Simulation summary

When ThMnNi4 (space group F-43m, No. 216) is calculated with DFT (r2SCAN), the largest site-resolved magnetic moment is 4.12 μB, the net magnetization is 0.70 T, the magnitude of the spin polarization at the Fermi level is 37 % and the magnetic energy difference ΔE = E_other − EFM (lowest-energy other order) is 85 meV per magnetic atom.

We ran DFT (r2SCAN) on SrPt3Al2 (space group P6/mmm, No. 191) and found that its magnetic moment is 0.00 μB per atom.

We ran DFT (r2SCAN) on MoN (space group P-6m2, No. 187) (NSP calculation) and found that its calculated density is 9.14 g/cm^3, its energy of cohesion is 5.70 eV atom⁻¹ and its N(EF) is 0.414 per eV per atom. When MoN (hexagonal) is measured, the density is 9.18 g/cm³ (theoretical density).

We ran r2SCAN+U on Cr5F13 (space group C2/m, No. 12) and found that its calculated smallest direct band-gap energy Eg,dir is 0.92 eV.

We ran DFT (r2SCAN) on Cs4PdPb4 (space group C2/c, No. 15) and found that its atomic volume is 44.4 Å^3/atom.

We ran r2SCAN+rVV10 on tetragonal Mn2NiGa (space group I-4m2, No. 119) and found that its largest site-resolved magnetic moment is 3.57 μB, its net magnetization is 0.19 T, its magnitude of the spin polarization at the Fermi level is 9 % and its magnetic energy difference ΔE = E_other − EFM (lowest-energy other order) is -194 meV per magnetic atom.

When BaCa4Sb4 (space group Cmce, No. 64) is calculated with r2SCAN+rVV10, the atomic volume is 33.0 Å^3/atom.

We ran DFT (r2SCAN) on Ti3Te (space group Pm-3n, No. 223) (NSP calculation) and found that its bulk modulus B is 125 GPa.

We ran DFT (r2SCAN) on GdAuAl4Ge2 (space group R-3m, No. 166) and found that its atomic volume is 19.9 Å^3/atom.

We ran HSEsol on NaGaSiS4 (space group I222, No. 23) and found that its calculated smallest direct band-gap energy Eg,dir is 3.79 eV, its calculated density is 2.61 g/cm^3 and its energy relative to competing phases is 10 meV atom⁻¹.

When LiB3O5 (space group Cm, No. 8) is calculated with r2SCANh, the atomic volume is 9.9 Å^3/atom. In the lab, LiB3O5 (Pna21) shows a volume of 8.98 Å³/atom (123 K, diffraction).

When LaMnPO (space group P4/nmm, No. 129) is calculated with hybrid DFT (HSE06), the calculated smallest direct band-gap energy Eg,dir is 1.83 eV. In the lab, it shows a band gap of 1.0 eV (295 K, infrared transmission).

We ran DFT-PBE on β-Tl3VO4 (space group Imm2, No. 44) and found that its atomic volume is 21.3 Å^3/atom.

We ran r2SCANh on Na2LiSb (space group P63/mmc, No. 194) and found that its calculated band gap is 1.66 eV.

We ran hybrid DFT (HSE06) on BaSrBi2O6 (space group R3) and found that its E_form is -1.77 eV atom⁻¹.

We ran DFT (r2SCAN) on Tb2O3 (space group P6322) and found that its calculated density is 7.84 g/cm^3 and its energy relative to competing phases is 427 meV atom⁻¹. In experiments on Tb2O3 (Ia-3), the density is 7.87 g/cm³.